Crystal & Space group & System & lab value & Method & Remark & Result \\
\hline
MgCd$_3$Zn$_2$Se$_6$ & Cm, monoclinic & substitutional sulfur on the selenium site (S$_{Se}$) (site 4 of 6), substitution level 1/18 & - & LDA & - & calculated widest band gap in the vicinity of the Fermi level 0.741 eV; calculated E$_{LUMO}$ − E$_{HOMO}$ 0.741 eV \\
Sn$_3$PS$_4$F$_3$ & R3, rhombohedral & - & - & DD-PBE0 & - & calculated widest band gap in the vicinity of the Fermi level 3.036 eV; calculated E$_{LUMO}$ − E$_{HOMO}$ 3.036 eV \\
Ba$_2$YO$_3$F & P4/nmm, tetragonal & - & - & HISS & - & calculated widest band gap in the vicinity of the Fermi level 5.648 eV; calculated E$_{LUMO}$ − E$_{HOMO}$ 5.648 eV \\
HgZn$_4$S$_3$Te$_2$ & Cm, monoclinic & - & - & AM05 & - & calculated widest band gap in the vicinity of the Fermi level 0.940 eV; calculated E$_{LUMO}$ − E$_{HOMO}$ 0.940 eV \\
2H-CuAlO2 & P63/mmc & Ru substituting for Al, 12.5% Ru & - & HSE & doubtful & calculated widest band gap in the vicinity of the Fermi level 1.853 eV \\
Cs$_2$Sr$_2$AsSb & P4mm, tetragonal & neutral strontium self-interstitial (Sr$_{i}$), 24-atom host supercell & - & DD-RSH-CAM & doubtful & calculated widest band gap in the vicinity of the Fermi level 1.096 eV \\
InGa4As2Sb3 & F222 & - & - & HSE & - & calculated widest band gap in the vicinity of the Fermi level 0.418 eV; calculated E$_{LUMO}$ − E$_{HOMO}$ 0.418 eV \\
K$_2$WO$_3$S & P$\bar{1}$, triclinic & substitutional niobium on the tungsten site (Nb$_{W}$), substitution level 1/4 & - & GGA-PBEsol & - & calculated widest band gap in the vicinity of the Fermi level 2.382 eV; calculated E$_{LUMO}$ − E$_{HOMO}$ 0.638 eV \\
α-cristobalite BeF$_2$ & P4$_1$2$_1$2, tetragonal & substitutional oxygen on the fluorine site (O$_{F}$), substitution level 1/16 & - & r²SCAN & - & calculated widest band gap in the vicinity of the Fermi level 5.458 eV; calculated E$_{LUMO}$ − E$_{HOMO}$ 2.274 eV \\
rhombohedral AlF$_3$ & - & substitutional oxygen on the fluorine site (O$_{F}$), substitution level 1/24 & undoped AlF3 (R-3c): band gap 11.0 eV (approximate value) & mBJ & doubtful & calculated widest band gap in the vicinity of the Fermi level 7.041 eV \\
SrTiO3 & R-3c & - & SrTiO3 (Pm-3m): band gap 3.2 eV (powder, photoelectrochemical photocurrent spectrum) & B3LYP & - & calculated widest band gap in the vicinity of the Fermi level 3.699 eV; calculated E$_{LUMO}$ − E$_{HOMO}$ 3.699 eV \\
AgGaSTe & I2$_1$2$_1$2$_1$, orthorhombic & substitutional germanium on the gallium site (Ge$_{Ga}$), x_Ge = 25% & - & HSE & - & calculated widest band gap in the vicinity of the Fermi level 0.543 eV; calculated E$_{LUMO}$ − E$_{HOMO}$ 0.000 eV \\
OsCd$_2$C$_6$N$_6$ & P$\bar{3}$1m, trigonal & substitutional sulfur on the nitrogen site (S$_{N}$), substitution level 1/18 & - & mBEEF & - & calculated widest band gap in the vicinity of the Fermi level 1.878 eV; calculated E$_{LUMO}$ − E$_{HOMO}$ 0.874 eV \\
antifluorite Mg$_2$C & - & substitutional yttrium on the magnesium site (Y$_{Mg}$), substitution level 1/32 & - & r2SCANh & doubtful: a missing or small moment may come from starting with too little spin, or none & calculated widest band gap in the vicinity of the Fermi level 1.408 eV; net magnetic moment of the simulation cell (spin only) 0.000 μB; maximum site-projected spin moment 0.000 μB \\
Cd3HgSe3Te & P3m1 & - & - & B3LYP & - & calculated widest band gap in the vicinity of the Fermi level 0.699 eV; calculated E$_{LUMO}$ − E$_{HOMO}$ 0.699 eV \\
AlPSSe$_3$ & P1, triclinic & - & - & HSE & - & calculated widest band gap in the vicinity of the Fermi level 2.568 eV; calculated E$_{LUMO}$ − E$_{HOMO}$ 2.568 eV \\